Computed values

At the PBEsol level, AlAs (biaxially strained by -1% in the (111) plane) (remark: without LO-TO splitting) shows a highest optical phonon frequency at Γ of 360 cm^-1. In the lab, unstrained AlAs (zinc blende, F-43m) shows a highest zone-centre phonon of 363 cm⁻¹ (Raman). At the mBEEF level, AuAl (P-6m2) shows a mean density of states in a window of roughly ±0.2 eV centred on EF of 0.282 states/eV per atom and a mean magnitude of the group velocity on the Fermi surface of 11.64 10⁵ m/s. According to HISS, Fe2PdAl3 (P-3m1) has a calculated band gap Eg of 0.0 eV. According to r²SCAN+D3(BJ), Zn2SnSe4 (I-42m) has an electron effective mass of 0.18 m_0. At the r2SCAN level, CsScGeBr6 (P312) (at 1 GPa) shows a lowest zone-centre optic mode frequency (negative when imaginary) of 12.58 cm^-1, an orientationally averaged electronic relative permittivity εr,∞ of 3.546 and a directionally averaged long-wavelength refractive index of 1.883. At the PBEsol level, YScO2H2 (P-4m2) shows an electron effective mass of 0.83 m_0. According to r²SCAN+D3(BJ)-ATM, ordered MgS0.8Te0.2 (I-4m2) (biaxially strained by +2% in the (001) plane) has a lowest zone-centre optic mode frequency (negative when imaginary) of 56.51 cm^-1, an orientationally averaged electronic relative permittivity εr,∞ of 4.107, a directionally averaged long-wavelength refractive index of 2.027 and a birefringence (ne − no) of -0.006. At the rev-vdW-DF2 level, SbB3P2As2 (P3m1) shows a mean density of states in a window of roughly ±0.2 eV centred on EF of 0.124 states/eV per atom. According to PBEsol, AgZnSO4F (C2/c) has an orientationally averaged electronic relative permittivity εr,∞ of 3.251 and a directionally averaged long-wavelength refractive index of 1.803. At the HSE06 level, hcp Au (P63/mmc) shows an atomic volume of 18 Å³/atom. Measurements on it find a volume of 17.77 Å³/atom (diffraction). At the optB86b-vdW level, Zr5Zn (P-62m) shows a formation energy per atom of 0.0 eV atom⁻¹. At the MACE-MPA-0 (machine-learned potential) level, CeZrPd2Sb2 (P-3m1) (remark: not the ground state) shows a GH of 38.41 GPa, a VRH-averaged elastic modulus E of 101.2 GPa, an elastic constant C11 of 179.7 GPa, an elastic constant C12 of 76.77 GPa, an elastic constant C13 of 67.95 GPa and an elastic constant C33 of 94.72 GPa. At the Stillinger-Weber (force field) level, ordered Cd0.25Hg0.75Te0.5Se0.5 (C2) shows an atomic volume of 31 Å³/atom. At the r2SCAN level, Mo4AuC2As (P-6m2) (remark: doubtful) shows a ρ(300 K) of 106 uOhm cm. According to PBEsol, Cs2SrF4 (I4/mmm) has a B0 of 33 GPa. According to PBEsol, Sr2CrTaO6 (I4/m) (remark: not the ground state) has an elastic constant C11 of 302.9 GPa, an elastic constant C12 of 113.2 GPa, an elastic constant C13 of 109.8 GPa, an elastic constant C33 of 356.3 GPa, an elastic constant C44 of -39.74 GPa and a maximum site-projected spin moment of 2.383 μB. According to mBEEF, MgScPt (Cmcm) has a mean density of states in a window of roughly ±0.2 eV centred on EF of 0.601 states/eV per atom. According to PET-MAD-S 1.6 (machine-learned potential), ordered ZnS0.25Se0.25Te0.5 (P3m1) has a formation energy per atom of -0.7 eV atom⁻¹. According to PBEsol+DMFT, La2InFeO6 (R-3) (remark: not the ground state) has a calculated band gap Eg of 3.8 eV. According to SG4, Zn3Ge3P3SbAs2 (Cm) has an atomic volume of 22 Å³/atom. According to PET-OMat-S+D3(BJ) (machine-learned potential), ordered Ge0.5Si2Sn0.5C2 (I-4) (-0.75% [001] uniaxial strain) has an average κL at 300 K of 75.86 W m-1 K-1, a lattice thermal conductivity perpendicular to the c axis at 300 K of 78.20 W m-1 K-1, a c-axis lattice thermal conductivity at 300 K of 71.19 W m-1 K-1 and an orientation-averaged phonon thermal conductivity at 300 K for isotopically pure material of 86.30 W m-1 K-1. According to r2SCAN, Ca6S5Se (C2/m) has a lowest zone-centre optic mode frequency (negative when imaginary) of 129.4 cm^-1, an orientationally averaged electronic relative permittivity εr,∞ of 4.673 and a directionally averaged long-wavelength refractive index of 2.162. According to PBEsol+DMFT, Pt2Fe7 (P-31m) has a max. long-lived d moment (PM state) of 2.231 μB and a maximum equal-time d-shell moment of 2.620 μB. According to PBEsol, ordered Si0.5Sn0.5 (Pmma) (at 2 GPa) has an atomic volume of 26 Å³/atom. At the HSE06 level, GaAl4Sb5 (R3m) shows a calculated minimum direct band gap of 1.350 eV. As measured, Al0.8Ga0.2Sb (alloy, F-43m) has a band gap of 1.49 eV (300 K, cast ingot, p-type 8.6e17 to 2.8e18 cm-3, optical). At the RPA@r²SCAN level, VTaCO (P-6m2) shows a formation energy per atom of -0.9 eV atom⁻¹. According to r2SCAN, TaTiCN (P-6m2) (in the TaWCN lattice) has a mean NN distance of 2.201 Å and an average Ti-site bond length (6 nearest neighbors) of 2.200 Å. At the HISS level, Sr3SbBr3 (Pm-3m) shows a lowest zone-centre optic mode frequency (negative when imaginary) of 40.17 cm^-1. According to r²SCAN+D3(BJ)-ATM, Li2SrSnTe2Se2 (Fmm2) (remark: doubtful: it includes the strain energy of another functional's geometry) has a mixing energy relative to Li2SrSnSe4 and Li2SrSnTe4 in the I-42m structure of 15.84 meV atom⁻¹. According to PBEsol, ordered Mg0.4Zn0.2Cd0.4S0.4Te0.6 (Cm) has a longitudinal sound speed in the polycrystalline material of 3.796 km s⁻¹, an aggregate shear-wave velocity VS of 1.856 km s⁻¹ and a Debye temperature derived from elastic moduli of 204.2 K. According to PBEsol, Hf2AlC (R-3m) has a lowest zone-centre optic mode frequency (negative when imaginary) of 134.3 cm^-1, a 300 K lattice-scattering resistivity in the basal plane of 11.91 uOhm cm, a phonon resistivity ρph parallel to c at T = 300 K of 54.26 uOhm cm, a λep of 0.248 and an electronic MFP λe (T = 300 K) of 11.96 nm. At the LDA level, KNaTeBr6 (P312) shows an electron effective mass of 0.92 m_0.